Computed values

Ag2CuPO4 [P1], neutral O vacancy, O-rich by r2SCAN => defect formation energy 3.11 eV
Sc2Ni3IrGe4 [P4mm, #99] by r2SCAN => formation energy -0.59 eV atom⁻¹
NaTmW2O8 [P2/c, #13], (010) surface by r2SCAN (remark: 4f levels left out) => ionisation energy 7.80 eV
HfMn3 [P3m1] by r2SCAN => formation energy -0.11 eV atom⁻¹
ScGa8V7O24 [P-3m1] by r²SCAN+U => density 5.34 g/cm³, decomposition energy (negative if stable) 54 meV/atom
Ba3SiS5 [Pnma, #62] by r2SCAN => atomic volume 27.4 A^3/atom; vs measured: volume 27.44 Å³/atom (diffraction)
KP3O8 [Pnma, #62] by r2SCAN => net spin moment 0.00 μB/atom
GeAsSe [P2221, #17] by r²SCAN+rVV10 => atomic volume 26.1 A^3/atom; vs measured: GeAsSe (Pnna): volume 24.94 Å³/atom (diffraction)
Ba3Nb16O23 [Cmmm, #65], point defect B_i by r2SCAN => binding energy of a single interstitial B atom 0.21 eV, ΔV_rel(B_i) 8.6 Å3, change in total magnetic moment of the cell on adding one B atom 0.00 μ_B
InSbSe2 [R-3m, #166], point defect V_Sb⁰, Sb-rich by r²SCAN+rVV10 => defect formation energy -0.19 eV
AgCu16Hg8Si7Te24S8 [Cm, #8], (010) surface by r²SCAN+rVV10 => surface energy 0.50 J m⁻²
Pt5In [Cmmm] by BEEF-vdW => formation energy -0.24 eV atom⁻¹